DFT results

With r²SCAN, we obtain for Hg3CsF9 (P6/mmm, no. 191) an atomic volume of 19.3 Å3/atom.
Calculations on Y2CaSe4 (Cmcm, no. 63) with r2SCAN+rVV10 yield an atomic volume of 26.6 Å3/atom.
With r²SCAN, we obtain for RuTi3Se6 (R-3, no. 148) an atomic volume of 19.7 Å3/atom.
Calculations on Pd6MnSb (P4/mmm, no. 123) with r²SCAN yield an atomic volume of 15.5 Å3/atom.
With r2SCAN+U, we obtain for MnCo3Li3O8 (C2/m, no. 12) an atomic volume of 8.6 Å3/atom.
With r²SCAN, we obtain for Eu2Pt3Si5 (Ibam) an atomic volume of 17.6 Å3/atom. Experiment gives it a volume of 17.51 Å³/atom (293 K, diffraction).
With r2SCAN+rVV10, we obtain for Tl3La2AcS6 (C2/m) an atomic volume of 29.5 Å3/atom.
With r²SCAN, we obtain for MgRh4Zn7 (P-1) an atomic volume of 14.0 Å3/atom.